Relaxed structures from a DFT study of Si on Se's site in PbSe (Fm-3m)

They can include metastable forms and reference structures, such as a clean host or a free molecule. Learned potentials proposed many of the starting structures, and made any amorphous part.

A periodic cell (Pb27Se26Si, charge +4), relaxed in DD-RSH-CAM:
54
Lattice="9.2109 0 -9.2109 0 9.2109 -9.2109 9.2109 9.2109 0" pbc="T T T"
Pb 18.414 18.397 -18.394
Si 13.756 13.665 -16.841
Se 15.167 15.185 -15.6
Se 9.169 9.172 -15.347
Pb 18.397 15.331 -15.316
Pb 15.335 18.38 -15.338
Se 9.198 6.102 -12.273
Se 6.1 9.226 -12.276
Se 12.254 9.164 -12.25
Pb 15.35 9.2 -12.254
Pb 6.136 12.274 -12.275
Se 9.185 12.262 -12.266
Pb 9.191 15.338 -12.255
Pb 12.253 6.114 -12.245
Pb 6.143 6.168 -12.225
Pb 9.181 9.163 -12.234
Pb 18.355 12.249 -12.21
Se 15.32 12.295 -12.231
Se 12.263 15.322 -12.196
Pb 12.268 18.344 -12.197
Pb 12.217 12.188 -12.11
Se 6.189 6.265 -9.265
Pb 6.132 3.103 -9.198
Se 9.152 3.078 -9.191
Pb 9.161 6.161 -9.206
Se 3.054 9.116 -9.167
Pb 6.159 9.228 -9.202
Se 9.193 9.219 -9.193
Pb 12.295 9.156 -9.167
Se 15.315 9.381 -9.191
Se 12.249 12.198 -9.231
Pb 9.206 12.264 -9.202
Se 9.302 15.337 -9.192
Pb 12.26 15.33 -9.192
Se 6.067 12.605 -9.146
Se 12.516 5.968 -9.039
Se 6.164 2.994 -6.115
Pb 9.044 2.983 -6.077
Pb 6.141 6.134 -6.11
Se 9.125 6.112 -6.129
Se 2.991 6.164 -6.067
Se 6.081 9.126 -6.136
Pb 9.152 9.138 -6.1
Se 12.245 9.143 -6.12
Se 9.219 12.245 -6.139
Pb 3.002 9.018 -6.047
Pb 12.184 12.159 -6.021
Pb 12.027 6.295 -5.871
Pb 6.327 12.036 -5.879
Se 6.115 6.135 -3.161
Se 3.061 3.035 -3.072
Se 9.182 9.195 -3.06
Pb 2.801 2.805 -0.181
Pb 6.386 6.426 -0.239

A periodic cell (Pb27Se26Si, charge +2), relaxed in DD-RSH-CAM:
54
Lattice="9.2109 0 -9.2109 0 9.2109 -9.2109 9.2109 9.2109 0" pbc="T T T"
Si 13.01 13.173 -15.495
Se 9.19 9.216 -15.379
Se 14.777 14.702 -15.371
Pb 12.333 9.326 -15.345
Pb 15.359 18.361 -15.317
Pb 9.214 3.068 -12.265
Se 9.173 6.133 -12.319
Se 6.133 9.136 -12.281
Pb 9.235 9.201 -12.273
Se 12.289 9.32 -12.31
Se 9.256 12.289 -12.303
Pb 12.301 12.335 -12.293
Se 12.236 15.447 -12.294
Pb 12.259 6.257 -12.188
Pb 3.086 9.251 -12.239
Pb 6.225 12.189 -12.19
Se 15.382 12.183 -12.247
Pb 15.336 15.272 -12.193
Pb 9.212 15.367 -12.212
Se 12.328 12.382 -9.404
Se 9.253 3.06 -9.254
Pb 9.216 12.263 -9.261
Se 6.09 6.031 -9.242
Pb 9.223 6.134 -9.223
Pb 3.05 6.222 -9.233
Se 12.253 6.199 -9.196
Pb 6.177 9.129 -9.223
Se 15.328 9.116 -9.197
Pb 0.018 9.209 -9.208
Se 9.19 9.189 -9.225
Pb 12.302 9.247 -9.231
Se 3.053 9.291 -9.24
Se 6.155 12.184 -9.202
Pb 15.403 12.179 -9.23
Pb 6.139 15.265 -9.234
Se 9.174 15.326 -9.247
Pb 9.132 3.034 -6.154
Se 8.982 6.104 -6.168
Se 12.298 9.566 -6.178
Se 9.396 12.304 -6.202
Se 6.284 2.822 -6.134
Pb 3.055 3.173 -6.088
Pb 6.092 6.022 -6.101
Pb 0.086 6.199 -6.125
Se 2.923 6.446 -6.138
Pb 11.879 6.51 -6.075
Se 6.083 8.906 -6.138
Pb 9.257 9.232 -6.141
Pb 6.369 11.845 -6.044
Se 9.21 9.221 -3.119
Se 3.112 3.185 -2.998
Se 6.077 6.026 -3.016
Pb 6.174 9.129 -2.986
Pb 3.115 3.085 -0.057

A periodic cell (Pb27Se26Si, charge +1, net moment 1 μB), relaxed in DD-RSH-CAM:
54
Lattice="9.2109 0 -9.2109 0 9.2109 -9.2109 9.2109 9.2109 0" pbc="T T T"
Pb 9.262 9.233 -18.391
Pb 12.365 12.36 -18.329
Se 9.176 9.213 -15.387
Si 12.903 13.01 -15.385
Se 14.717 14.645 -15.392
Pb 6.184 9.146 -15.305
Pb 12.383 9.366 -15.326
Pb 12.353 12.384 -12.362
Se 9.166 6.142 -12.313
Se 6.12 9.147 -12.312
Se 12.278 9.306 -12.332
Se 15.372 12.194 -12.266
Se 9.241 12.295 -12.312
Se 12.227 15.437 -12.292
Pb 12.274 6.231 -12.212
Pb 9.275 9.224 -12.25
Pb 3.113 9.287 -12.218
Pb 6.199 12.206 -12.207
Pb 15.334 15.272 -12.243
Pb 9.213 15.369 -12.204
Se 6.088 6.051 -9.278
Pb 9.264 12.286 -9.254
Se 12.3 12.363 -9.306
Se 9.224 3.066 -9.243
Pb 9.216 6.14 -9.223
Pb 3.06 6.214 -9.221
Se 12.237 6.207 -9.247
Pb 6.183 9.13 -9.219
Se 15.313 9.121 -9.223
Se 9.173 9.193 -9.239
Se 3.04 9.277 -9.241
Pb 12.327 9.292 -9.208
Se 6.151 12.192 -9.231
Pb 15.397 12.195 -9.239
Pb 6.104 15.243 -9.192
Se 9.148 15.334 -9.241
Se 6.307 2.805 -6.159
Se 8.957 6.102 -6.169
Se 2.903 6.444 -6.16
Se 6.062 8.879 -6.174
Se 12.284 9.527 -6.187
Se 9.389 12.301 -6.194
Pb 9.174 3.067 -6.141
Pb 3.077 3.18 -6.099
Pb 6.081 6 -6.094
Pb 0.083 6.206 -6.124
Pb 11.896 6.422 -6.088
Pb 9.318 9.262 -6.122
Pb 6.34 11.838 -6.057
Se 6.09 6.052 -3.06
Se 9.195 9.227 -3.128
Pb 0.061 3.087 -3.044
Se 3.101 3.164 -3.034
Pb 6.184 9.131 -2.974

A periodic cell (Pb27Se26Si), relaxed in DD-RSH-CAM:
54
Lattice="9.2109 0 -9.2109 0 9.2109 -9.2109 9.2109 9.2109 0" pbc="T T T"
Pb 9.247 9.245 -18.409
Pb 12.342 12.391 -18.238
Pb 12.38 9.413 -15.353
Si 12.837 12.906 -15.377
Se 14.695 14.629 -15.379
Se 9.197 9.208 -15.342
Pb 15.363 18.354 -15.341
Pb 12.393 12.434 -12.511
Se 9.198 6.158 -12.267
Se 6.158 9.148 -12.301
Pb 9.269 9.243 -12.268
Se 12.308 9.29 -12.302
Se 15.409 12.211 -12.272
Se 9.259 12.305 -12.275
Pb 15.312 15.269 -12.29
Se 12.265 15.454 -12.277
Pb 12.267 6.216 -12.241
Pb 6.162 12.217 -12.245
Pb 9.196 15.356 -12.206
Se 6.12 6.071 -9.276
Pb 6.138 9.137 -9.256
Pb 15.353 12.199 -9.276
Pb 9.281 12.288 -9.262
Se 9.223 3.076 -9.186
Pb 9.184 6.134 -9.235
Se 12.262 6.22 -9.241
Se 15.341 9.121 -9.216
Se 3.068 9.248 -9.206
Se 9.193 9.196 -9.188
Pb 12.3 9.329 -9.232
Se 6.184 12.198 -9.231
Se 12.31 12.341 -9.193
Pb 6.062 15.225 -9.169
Se 9.169 15.35 -9.197
Pb 12.251 15.401 -9.244
Se 6.335 2.795 -6.156
Se 6.076 8.864 -6.16
Pb 9.215 3.081 -6.146
Pb 3.07 3.183 -6.127
Pb 6.051 5.984 -6.124
Se 8.936 6.098 -6.121
Pb 0.08 6.21 -6.13
Pb 11.882 6.353 -6.147
Se 2.897 6.452 -6.141
Pb 9.298 9.259 -6.133
Se 12.296 9.489 -6.148
Pb 6.29 11.832 -6.135
Se 9.369 12.286 -6.14
Pb 0.087 3.09 -3.055
Se 3.132 3.154 -3.072
Se 6.133 6.08 -3.07
Se 9.221 9.23 -3.078
Pb 3.095 0.12 -3.042
Pb 6.147 9.133 -3.009

A periodic cell (Pb27Se26Si, charge -1, net moment 1 μB), relaxed in DD-RSH-CAM:
54
Lattice="9.2109 0 -9.2109 0 9.2109 -9.2109 9.2109 9.2109 0" pbc="T T T"
Pb 9.275 9.228 -18.36
Pb 15.392 15.368 -18.354
Pb 12.343 12.298 -18.235
Se 9.148 9.196 -15.389
Si 12.269 12.279 -15.364
Pb 15.235 12.277 -15.354
Se 15.328 15.357 -15.392
Pb 6.161 9.222 -15.311
Pb 12.329 9.363 -15.317
Pb 9.401 12.302 -15.286
Pb 12.327 15.214 -15.316
Pb 12.298 12.273 -12.4
Se 9.163 6.141 -12.316
Pb 3.119 9.22 -12.27
Se 6.106 9.201 -12.321
Se 12.242 9.206 -12.314
Pb 6.153 12.283 -12.279
Se 9.183 12.278 -12.327
Se 15.343 12.272 -12.292
Se 12.246 15.353 -12.309
Pb 6.182 6.133 -12.248
Pb 9.271 9.214 -12.248
Pb 15.393 9.224 -12.248
Pb 9.287 15.367 -12.241
Se 9.147 3.068 -9.269
Se 6.105 6.14 -9.262
Se 12.243 6.135 -9.269
Se 3.031 9.193 -9.275
Se 9.164 9.206 -9.255
Se 15.315 9.207 -9.259
Se 12.222 12.27 -9.251
Se 9.165 15.353 -9.252
Pb 6.167 3.077 -9.181
Pb 9.274 6.142 -9.152
Pb 6.178 9.212 -9.159
Se 6.09 12.278 -9.244
Pb 9.252 12.295 -9.169
Pb 3.118 6.141 -9.147
Pb 12.327 9.221 -9.145
Se 6.087 3.074 -6.154
Se 3.034 6.111 -6.181
Se 9.155 6.137 -6.177
Se 6.11 9.214 -6.18
Se 12.239 9.225 -6.186
Se 9.168 12.274 -6.194
Pb 3.086 3.078 -6.13
Pb 0.073 6.147 -6.091
Pb 6.163 6.139 -6.09
Pb 9.288 9.228 -6.098
Se 3.056 3.07 -3.125
Pb 3.126 6.136 -3.056
Se 6.104 6.136 -3.108
Se 9.164 9.204 -3.105
Pb 0.039 3.077 -3.038

A periodic cell (Pb27Se26Si, charge -2), relaxed in DD-RSH-CAM:
54
Lattice="9.2109 0 -9.2109 0 9.2109 -9.2109 9.2109 9.2109 0" pbc="T T T"
Pb 9.267 9.235 -18.37
Pb 12.315 12.289 -18.216
Se 9.171 9.198 -15.353
Si 12.273 12.281 -15.362
Se 15.351 15.361 -15.389
Pb 12.304 9.405 -15.333
Pb 9.421 12.289 -15.321
Pb 15.164 12.281 -15.345
Pb 12.299 15.163 -15.34
Pb 12.293 12.282 -12.47
Se 9.167 6.151 -12.276
Se 6.112 9.191 -12.312
Pb 9.249 9.235 -12.263
Se 12.247 9.195 -12.284
Pb 15.356 9.224 -12.281
Se 9.168 12.281 -12.268
Se 15.342 12.274 -12.293
Pb 9.245 15.336 -12.268
Pb 15.352 15.336 -12.287
Se 12.246 15.361 -12.284
Se 6.148 6.151 -9.256
Se 12.281 6.158 -9.253
Se 3.071 9.197 -9.253
Se 15.36 9.197 -9.256
Se 6.156 12.279 -9.255
Pb 6.151 3.075 -9.187
Se 9.194 3.075 -9.229
Pb 3.103 6.123 -9.169
Pb 9.263 6.136 -9.164
Pb 6.163 9.235 -9.177
Se 9.203 9.201 -9.22
Pb 12.319 9.242 -9.162
Pb 9.269 12.291 -9.156
Se 12.273 12.283 -9.231
Pb 6.158 15.335 -9.182
Se 9.204 15.37 -9.221
Se 6.118 3.067 -6.163
Se 3.05 6.13 -6.163
Se 6.14 9.194 -6.177
Se 12.26 9.218 -6.164
Se 9.191 12.284 -6.151
Pb 6.134 0.025 -6.127
Pb 3.072 3.071 -6.141
Pb 0.048 6.122 -6.112
Pb 6.127 6.115 -6.132
Se 9.17 6.159 -6.143
Pb 9.265 9.244 -6.106
Pb 3.089 0.024 -3.08
Pb 0.029 3.074 -3.062
Se 3.048 3.067 -3.095
Pb 6.122 3.069 -3.093
Pb 3.084 6.117 -3.087
Se 6.111 6.147 -3.103
Se 9.167 9.198 -3.064

A periodic cell (Pb27Se26Si, charge +2, net moment 2 μB), relaxed in DD-RSH-CAM:
54
Lattice="9.2109 0 -9.2109 0 9.2109 -9.2109 9.2109 9.2109 0" pbc="T T T"
Pb 9.232 9.221 -18.406
Pb 12.365 12.387 -18.332
Si 13.237 13.232 -15.459
Se 9.148 9.178 -15.393
Se 14.953 14.892 -15.407
Pb 15.357 18.358 -15.312
Se 9.168 6.129 -12.33
Se 6.109 9.153 -12.323
Se 12.264 9.266 -12.349
Se 15.37 12.202 -12.288
Se 9.216 12.279 -12.334
Pb 12.373 12.367 -12.345
Se 12.222 15.43 -12.335
Pb 9.278 3.073 -12.192
Pb 6.145 6.098 -12.216
Pb 12.28 6.223 -12.191
Pb 9.247 9.205 -12.24
Pb 3.098 9.264 -12.175
Pb 6.213 12.223 -12.171
Pb 9.207 15.366 -12.199
Se 12.259 12.344 -9.354
Se 6.059 6.083 -9.251
Pb 12.303 9.281 -9.253
Pb 9.264 12.279 -9.28
Se 9.173 3.064 -9.242
Pb 9.199 6.146 -9.231
Pb 3.059 6.207 -9.239
Se 12.21 6.202 -9.23
Se 15.285 9.149 -9.216
Pb 6.161 9.158 -9.216
Se 9.148 9.2 -9.242
Se 3.013 9.265 -9.217
Se 6.104 12.231 -9.216
Pb 15.393 12.22 -9.226
Pb 6.128 15.286 -9.216
Se 9.129 15.332 -9.236
Se 6.242 2.88 -6.172
Se 9.041 6.11 -6.176
Se 2.925 6.295 -6.174
Se 6.07 8.981 -6.169
Se 12.238 9.38 -6.191
Se 9.367 12.258 -6.205
Pb 9.115 2.992 -6.121
Pb 0.042 6.141 -6.12
Pb 6.125 6.051 -6.089
Pb 11.924 6.495 -6.079
Pb 3.081 9.163 -6.109
Pb 9.229 9.19 -6.12
Pb 3.095 3.11 -6.025
Pb 6.475 11.867 -5.989
Se 3.087 3.139 -3.054
Se 6.091 6.069 -3.098
Se 9.186 9.213 -3.128
Pb 6.18 9.135 -2.964
